Benchmark for MAB phase Mn2AlB2 (Cmmm)

Young's modulus. Calculations give 313 GPa with DFT (r2SCAN). In the lab it is 243 GPa (with 9 to 12 vol% of impurity phases, at 300 K, by resonant ultrasound spectroscopy, on a polycrystal).

Shear modulus. Calculations give 140 GPa with DFT (r2SCAN). Measurements give 102 GPa (with 9 to 12 vol% of impurity phases, at 300 K, by resonant ultrasound spectroscopy, on a polycrystal).

Band gap. Calculations give 0.00 eV with DFT (r2SCAN) and 0.00 eV with r²SCAN+rVV10. Experiment gives 0 eV (metallic, no gap).

Poisson's ratio. Calculations give 0.12 with DFT (r2SCAN). In the lab it is 0.19 (polycrystal, 97.2% dense, 300 K).

Volume. Calculations give 9.59 Å³/atom with DFT (r2SCAN), 9.59 Å³/atom with the RPA on the volume (on r²SCAN's orbitals) and 9.51 Å³/atom with r²SCAN+rVV10. Experiment gives 9.35 Å³/atom (diffraction).